rhombohedral VSe2 in R-3m, #166 by PBEsol+SOC → DOS near EF (about ±0.4 eV) 0.680 states/eV per atom, highest spin magnetic moment among all atomic sites 0.715 Bohr magnetons, max. abs. orbital moment on a single atom 0.009 Bohr magnetons
tetragonal ZnCuBaAs2 in I-4m2, #119 by DFT (r2SCAN) → length of lattice vector a 4.120 Å, c 12.88 Å, ρ 6.319 g/cm3, average nearest-neighbor distance ⟨dNN⟩ 2.689 Å
Cu2In in Cmcm, at 8 GPa by DFT (PBEsol) → DOS near EF (about ±0.2 eV) 0.270 states/eV per atom
trigonal MnInCaF6 in P312, #149 by BLYP → DOS near EF (about ±0.2 eV) 0.431 states/eV per atom, spin polarisation in the vicinity of the Fermi level 100 %, highest spin magnetic moment among all atomic sites 3.727 Bohr magnetons
Sc2TiInO in P4/mmm by r2SCAN+D3(BJ) → total magnetic moment per atom 0.28 μ_B/atom
tetragonal Li2KRbTe2 in P4mm, #99 by DFT (PBEsol) → CBM effective mass 0.24 m_e
tetragonal Au2Nb2Sr in I4/mmm, #139 by vdW-DF3-opt2 → formation enthalpy -0.08 eV atom⁻¹
trigonal YMg2As2 in P-3m1, #164 by M06-SX → DOS near EF (about ±0.2 eV) 0.242 states/eV per atom
tetragonal SnPt2Rh in P4/mmm, #123, uniaxial strain ε = +2.4% along [110] by DFT (PBEsol) → mean atomic volume 15.8 Å³/atom
NbCo2Cu in Fm-3m, on the lattice of NbCo2Al by DFT (r2SCAN) → theoretical band gap 0.00 eV
trigonal Hg2CdSTe2 in P3m1, #156 by hybrid DFT (HSE06) → theoretical minimum direct band gap 0.158 eV
Sc2RuMg2 in I4/mmm by DFT (r2SCAN) → DOS near EF (about ±0.2 eV) 0.435 states/eV per atom
trigonal Al2In4As3P3 in P3m1, #156 by DFT (r2SCAN) → formation enthalpy -0.45 eV atom⁻¹
tetragonal Y2SbO2 in I4/mmm, #139 by MS1 → formation enthalpy -2.86 eV atom⁻¹
orthorhombic CuLa2Si in Pmm2, #25 by DFT (r2SCAN) → DOS near EF (about ±0.2 eV) 0.669 states/eV per atom, mean Fermi speed 2.607 10⁵ m/s, isotropically averaged Drude plasma energy 2.429 eV, direction-averaged resistivity scaling figure of merit (ρ0λ) 26.42 10⁻¹⁶ Ω m²
tetragonal In3Pd2Au in P4/mmm, #123 by DFT (PBEsol) → ρ × λ parallel to the c axis 13.40 10⁻¹⁶ Ω m²
monoclinic Pt2CdSi2 in C2/m, #12 by rev-vdW-DF2 → mean atomic volume 17.3 Å³/atom
orthorhombic SiH3I in Pmn21, #31, external pressure of 1.5 GPa by CHGNet 0.3.0+D3(BJ) (machine-learned potential) → mean atomic volume 15.0 Å³/atom [measured: SiH3I (P21/c) at ambient pressure: volume 19.59 Å³/atom (diffraction)]
rhombohedral HgCd4Se5 in R3m, #160, external pressure of 8 GPa by PBEsol0+SOC → theoretical minimum direct band gap 1.624 eV
monoclinic GaNaSTe in Cc, #9 by DFT (PBEsol) → lowest zone-center optical phonon frequency (negative if imaginary) 36.88 1/cm, direction-averaged optical dielectric constant 6.027, directionally averaged long-wavelength refractive index 2.455
trigonal RuZrBr6 in P31m, #157, constrained to the ZrRuI6 lattice by r2SCAN+rVV10 (remark: without LO-TO splitting) → highest Γ-point phonon frequency 247 1/cm
cubic Sn2Sc6N in Fm-3m, #225 by DFT (r2SCAN) → bulk modulus K 86 GPa
monoclinic AsB3O6 in C2, #5 by DFT (PBEsol) → bulk modulus K 54 GPa
tetragonal AlNi2Mg in P4/mmm, #123, constrained to the MgPt2Al lattice by DFT (r2SCAN) → product of resistivity and electron mean free path in the ab plane 9.750 10⁻¹⁶ Ω m², ρ × λ parallel to the c axis 11.23 10⁻¹⁶ Ω m²
monoclinic Cd2Sn2As2BiSb in C2, #5, uniaxial strain ε = +2.4% along [100] by DFT (PBEsol) → theoretical band gap 0.00 eV
Bi2GeO5 in Cmc21, -0.75% biaxial strain in the (100) plane by DFT (PBEsol) (remark: without LO-TO splitting) → highest Γ-point phonon frequency 798 1/cm
InScCu4 in F-43m by DFT (r2SCAN) → formation enthalpy -0.31 eV atom⁻¹
Ca4NPTe in Cmcm, on the lattice of Ca4NAsTe by DD-r2SCANH → theoretical minimum direct band gap 2.204 eV
tetragonal Nb4TiTaSi4 in P4/m, #83 by DFT (r2SCAN) (remark: without LO-TO splitting) → highest Γ-point phonon frequency 485 1/cm
Mn4Pd3Ni in P4/mmm by PET-OMat-S (machine-learned potential) → mean atomic volume 14.4 Å³/atom
WC-type RuB by SCAN → DOS near EF (about ±0.2 eV) 0.243 states/eV per atom, mean Fermi speed 7.320 10⁵ m/s
monoclinic SnGe4Se2Te3 in Cm, #8 by DFT (r2SCAN) → θD from the mean sound velocity 206.4 K